DFT results

BEEF-vdW run on Rb2SbF5 (rubidium pentafluoroantimonate) (space group Cmcm) finished: calculated band-gap energy = 5.0 eV
r2SCAN run on Sc6TaVO2 (space group Fm-3m) finished: calculated band-gap energy = 0.0 eV
TPSS run on CoB (space group I41/amd) finished: formation energy from the elements = -0.4 eV/atom
r²SCAN+D3(BJ)-ATM run on KAg3TiSe4 (space group P-43m) (remark: without LO-TO splitting) finished: highest-frequency Γ mode without LO–TO splitting = 323 cm-1
PBEsol run on CaAg2P (space group Cm) finished: density ρ = 5.526 g/cm3, mean NN distance = 2.523 Å, unit-cell edge length a = 9.548 Å, b = 4.289 Å, length of lattice vector c = 4.442 Å, ∠(a, c) of the conventional cell = 108.6 degrees
PBEsol run on CaMgSbH (space group P4/nmm), in the unit cell of CaMgBiH finished: calculated band-gap energy = 0.2 eV
r2SCAN run on Mg3Cu4S5Se2 (space group R3m) (remark: without LO-TO splitting) finished: highest-frequency Γ mode without LO–TO splitting = 376 cm-1
PBEsol+D3(BJ) run on BaAl2H2 (space group P-3m1), on the lattice of BaGa2H2 finished: D(E) averaged from about 0.2 eV below to about 0.2 eV above E_F = 0.073 states/eV per atom
MACE-MPA-0 (machine-learned potential) run on Sr10MgCd (space group I4/mmm) (remark: without LO-TO splitting) finished: highest-frequency Γ mode without LO–TO splitting = 151 cm-1
r2SCAN run on Ag2ZnSiSSe3 (space group Cm) finished: formation energy from the elements = -0.5 eV/atom
rigid-ion Morse (force field) run on GdCuO2 (space group P63/mmc) (remark: doubtful: it relaxed to a cell whose proportions differ from the given one's by over 8%; without LO-TO splitting) finished: highest-frequency Γ mode without LO–TO splitting = 776 cm-1
SG4 run on GaAlS2Se (space group Cm), -0.5% biaxial strain in the (100) plane finished: lowest zone-center optical phonon frequency (negative if imaginary) = 80.54 cm-1, relative permittivity ε_r (electronic contribution, averaged over directions) = 6.168, n_avg (long-wavelength limit, mean over directions) = 2.484
PET-OMat-S (machine-learned potential) run on HgZnTe2 (space group P-4m2) finished: V/N = 33 A^3/atom
PBEsol run on In3GaPSb3 (space group R3m) finished: D(E) averaged from about 0.2 eV below to about 0.2 eV above E_F = 0.046 states/eV per atom
r²SCAN+D3(BJ) run on alpha-mercury sulfide finished: V/N = 24 A^3/atom; vs observed: volume 23.55 Å³/atom (diffraction)
TPSS run on WIrO4 (space group Cmmm) (remark: doubtful: it includes the strain energy of another functional's geometry) finished: formation energy from the elements = -1.3 eV/atom
PET-OMat-S (machine-learned potential) run on Na2WO2F4 (space group C2/m) (remark: without LO-TO splitting) finished: highest-frequency Γ mode without LO–TO splitting = 863 cm-1
r2SCAN run on Ag2AuIn (space group P4/mmm) finished: elastic modulus C13 = 83.43 GPa, elastic modulus C33 = 118.7 GPa, elastic modulus C44 = 28.31 GPa, Poisson's ratio ν_H in the Hill approximation = 0.402
PBEsol run on D019 Ti3Sn (space group P6_3/mmc) finished: lowest zone-center optical phonon frequency (negative if imaginary) = 79.65 cm-1
PBEsol run on Co2SnGe2 (space group P-3m1) finished: elastic modulus C33 = 325.1 GPa, elastic modulus C44 = 51.39 GPa, Poisson's ratio ν_H in the Hill approximation = 0.358, longitudinal acoustic velocity (polycrystalline average) = 4.803 km/s, polycrystalline shear wave velocity = 2.257 km/s, Debye temperature (elastic) = 306.6 K
SCAN run on LaAgCdSb2 (space group P3m1), +1.5% shear strain between [11-20] and [1-100] finished: calculated band-gap energy = 0.3 eV
PBEsol run on NaBrF2 (space group P6_3/mmc), -1.5% [0001] uniaxial strain, lateral dimensions fixed finished: lowest zone-center optical phonon frequency (negative if imaginary) = -38.41 cm-1, relative permittivity ε_r (electronic contribution, averaged over directions) = 2.459, n_avg (long-wavelength limit, mean over directions) = 1.568, linear birefringence (e-ray index minus o-ray index) = 0.257
N12-SX run on Si (silicon) (space group P4_32_12) finished: calculated band-gap energy = 1.7 eV; vs observed: Si (phase not stated): band gap 1.12 eV (near room temperature)
PET-OMat-S (machine-learned potential) run on LiTaRuPb (space group F-43m) finished: longitudinal acoustic velocity (polycrystalline average) = 4.240 km/s, polycrystalline shear wave velocity = 2.156 km/s, Debye temperature (elastic) = 282.2 K
r2SCAN run on V2W2CN (space group I-4m2) finished: D(E) averaged from about 0.2 eV below to about 0.2 eV above E_F = 0.441 states/eV per atom, Drude plasma energy ħω_p averaged over directions = 4.423 eV, basal-plane Drude plasma energy ħω_p = 4.519 eV, c-axis unscreened plasma energy = 4.226 eV, (ρλ)_avg over directions = 11.46 10⁻¹⁶ Ω m², ρλ figure of merit for basal-plane transport = 11.06 10⁻¹⁶ Ω m²
GFN1-xTB (tight binding) run on Al3InP3Sb (space group Pmm2) finished: Hill shear modulus = 27.35 GPa, polycrystalline Young's modulus (Hill) = 72.72 GPa, maximum zone-centre vibrational frequency of the computational cell = 437.5 cm-1, formation energy referenced to the Pmm2 phases of In4P3Sb and Al4P3Sb = -204.5 meV/atom, Poisson's ratio ν_H in the Hill approximation = 0.329, empirically estimated Vickers hardness = 4.130 GPa
PBEsol run on wurtzite indium antimonide finished: V/N = 35 A^3/atom; vs observed: InSb (F-43m): volume 33.85 Å³/atom (diffraction)
HISS run on AgTlSe2 (space group R-3m) finished: V/N = 23 A^3/atom; vs observed: AgTlSe2 (P-31m): volume 28.01 Å³/atom (diffraction)
PBEsol run on GaAl3PAs3 (space group Cm), biaxially strained by -1.5% in the (010) plane, cell otherwise fixed finished: lowest zone-center optical phonon frequency (negative if imaginary) = 63.43 cm-1, relative permittivity ε_r (electronic contribution, averaged over directions) = 9.818, n_avg (long-wavelength limit, mean over directions) = 3.133
LDA run on InAl2PAs2 (space group Immm) finished: lowest zone-center optical phonon frequency (negative if imaginary) = 85.93 cm-1
SevenNet-l3i5 (machine-learned potential) run on Hf2RuZn (space group Fm-3m) finished: Hill shear modulus = 17.01 GPa, polycrystalline Young's modulus (Hill) = 49.07 GPa, elastic modulus C11 = 153.9 GPa, elastic modulus C12 = 135.8 GPa, elastic modulus C44 = 25.97 GPa, Poisson's ratio ν_H in the Hill approximation = 0.442
PET-OMat-S+D3(BJ) (machine-learned potential) run on hexagonal LiO (space group P63/mmc) finished: V/N = 8 A^3/atom; vs observed: volume 8.47 Å³/atom (diffraction)